Calculations on a (100)-oriented surface of platinum germanide Pt₅Ge₂ (C2/c) with r²SCAN yield an E_vac − E_F of 4.99 eV.
Calculations on ordered ZnSe₀.₅S₀.₅ (P-4m2) with G₀W₀@r2SCAN yield a bandgap calculated with G0W0 of 3.13 eV.
With r²SCAN, we obtain for the (310) surface of SrPt4Si4 (I422) a γ_surf of 1.15 J m-2.
Calculations on NaBiTe2 (R-3m) with HSE06 yield a calculated band gap E_g of 1.59 eV.
With r2SCAN+U, we obtain for MgGaVO4 (P4122) a volume per atom of 10.3 A^3/atom.
Calculations on the lithium protactinium sulfide Li₃PaS₄ (P2/c) with HSE06 yield a calculated smallest direct band-gap energy E_g,dir of 2.80 eV and a calculated fundamental gap including spin–orbit effects of 2.66 eV.
Calculations on intermetallic BaInBi (P3m1) with r2SCAN+rVV10 yield an E_f of -0.77 eV atom⁻¹.
Calculations on the titanium niobium carbide TiNb₄C₄ (I4/m) with r²SCAN yield a volume per atom of 12.3 A^3/atom.
With band alignment in G0W0 (on r2SCAN's bands), we obtain for the (10-14) surface of LiBiS2 (R-3m) an IP (G0W0) of 5.51 eV and an electron affinity χ of the lowest-energy surface from G_0W_0 of 3.33 eV.
With r²SCAN, we obtain for a (20-21)-oriented surface of magnesium aluminum antimonide Mg₁₄AlSb (P-6m2) a γ_surf of 0.67 J m-2.
Calculations on the terbium niobium oxide TbNbO₄ (P2/c) with HSE06 (remark: 4f levels left out) yield a calculated band gap E_g of 4.96 eV.
Calculations on CaGe₂O₅ (P-1) with r²SCAN yield a calculated density of 4.85 g/cm³, an energy relative to competing phases of -11 meV atom⁻¹ and a cohesive energy of the solid of 5.29 eV atom⁻¹. Measurements on CaGe2O5 (phase not stated) find a density of 4.86 g/cm³.
Calculations on half-Heusler MgLiSb with r²SCAN yield a K_0 of 38 GPa.
Calculations on the potassium scandium oxide KScO₂ (R-3m) with r2SCAN+rVV10 yield an E_f of -3.09 eV atom⁻¹.
With G₀W₀@r2SCAN, with spin-orbit coupling where it matters, averaged at 300 K, over all directions, we obtain for Al3SiCN3 (Pm) (start: r²SCAN, carriers: electrons) an average electron effective mass (G0W0) of 0.41 mₑ.
With r2SCAN+rVV10, we obtain for Y5Si3 (P63/mcm) a volume per atom of 24.6 A^3/atom.
With r2SCAN+D4, we obtain for molybdite (MoO₃) a shear modulus of 45 GPa and an elastic modulus of 106 GPa.
Calculations on the (10-11) surface of Co3Ru4 (R-3m) with r²SCAN yield an E_vac − E_F of 4.71 eV.
With r2SCAN+rVV10, we obtain for a neutral Te vacancy in silver mercury aluminum telluride AgHg₂AlTe₄ (I-42m) a vacancy-induced Δμ_tot of 0.00 μ_B.
With r²SCAN, we obtain for the cadmium tin oxide Cd₂SnO₄ (R-3) a shear modulus of 21 GPa and an elastic modulus of 59 GPa.
Calculations on the iron vanadium oxide FeV₂O₆ (C2/c) with r2SCAN+U yield a volume per atom of 13.6 A^3/atom.
Calculations on intermetallic Mo₁₆CoNi₃₁ (Fmm2) with r²SCAN yield a volume per atom of 12.0 A^3/atom.
With DD-r2SCANH with spin-orbit coupling, we obtain for NaGe3P3 (Pmc21) a calculated band gap E_g of 1.94 eV. In experiments on it, the band gap is 2.06 eV (powder, diffuse reflectance).
Calculations on HgAg₄Ge₂S₇ (Cc) with r²SCAN yield a magnetic moment per atom of 0.00 Bohr magnetons per atom.
With r2SCAN+rVV10, we obtain for the thallium zirconium sulfide Tl₂ZrS₃ (P2₁/m) an E_f of -1.18 eV atom⁻¹.
Calculations on a (117)-oriented surface of barium gold phosphide BaAu₂P₄ (Fddd) with r²SCAN yield a γ_surf of 0.58 J m-2.
Calculations on the scandium indium aluminum phosphide ScIn₂₃Al₈P₃₂ (P-42m) with r2SCANh yield a calculated fundamental gap including spin–orbit effects of 2.28 eV, a calculated density of 4.18 g/cm³ and an energy relative to competing phases of 31 meV atom⁻¹.
With r2SCAN+D4, we obtain for the tantalum platinum selenide Ta₂PtSe₇ (C2/m) an interlayer slip barrier per unit area of 2.85 meV/Å^2 and a barrier height for layer gliding (at the higher-barrier gap where there are two) of 2.85 meV/Å^2.
Calculations on the chromium titanium telluride Cr₃TiTe₈ (P-3m1) with r2SCAN+rVV10 yield a magnetic moment per atom of 0.64 Bohr magnetons per atom.
Calculations on delafossite CuInO2 (R-3m) (gap: HSE06, wavelength: 589, thickness: 500) with r2SCAN with independent particles and HSE06's gap, at long wavelengths yield a static refractive index in the independent-particle approximation of 2.07 and an IPA birefringence Δn(0) in the static limit of 0.157.
With r²SCAN, we obtain for the B interstitial in α-PbO₂ a B binding energy (one added atom) of 5.21 eV, a relaxation volume Ω_rel of an interstitial boron atom of 28.1 Å^3 and a change in total cell magnetisation on addition of one boron atom of 0.00 μ_B.
With HSE06, we obtain for the mercury chromium oxide HgCrO₄ (Cmcm) a calculated smallest direct band-gap energy E_g,dir of 2.74 eV and a calculated fundamental gap including spin–orbit effects of 2.70 eV.